As measured, Li2C2 (Immm) has a formation enthalpy of -59.4 kJ/mol (give or take 0.022, at 298 K, from the heat of hydrolysis). Li2C2 (Immm, No. 71) was studied in HSE06, where its formation energy equals -0.01 eV per atom.